First-principles data

- trigonal Sn2C13Si (#156): DFT-r2SCAN ΔH_f 0.91 eV atom⁻¹
- orthorhombic Mn5FeC2 (#31), at 4 GPa: MS0 DOS within ~0.4 eV of E_F 1.038 states/eV per atom
- monoclinic Y4FeRuCo2 (#6), +0.75% biaxial strain in the (010) plane: MACE-MPA-0 (machine-learned potential) strain energy E_s 0.794 meV atom⁻¹, half-trace of the in-plane stress tensor (compression negative) 0.797 GPa
- USSe (Pnma): DFT-r2SCAN net magnetic moment μ 0.67 μB/atom [experiment: saturation moment per atom 0.5 μB (magnetisation)]